NiLaO3 (Imma), -1.5% biaxial strain in the (001) plane; PET-OMat-S (machine-learned potential); V/N: 11.5 Å³/atom [measured: unstrained NiLaO3 (R-3c): volume 11.25 Å³/atom (diffraction)]
Ni2Pt2FeMn (P2); r2SCAN meta-GGA (remark: doubtful: it includes the strain energy of another functional's geometry); ΔEf: -0.14 eV/atom
Sn6AgNi2 (C2/m), -0.75% biaxial strain in the (001) plane; r2SCAN meta-GGA; computed band gap: 0.00 eV
C14H10 (P21), at 1.5 GPa; MVS; computed band gap: 3.00 eV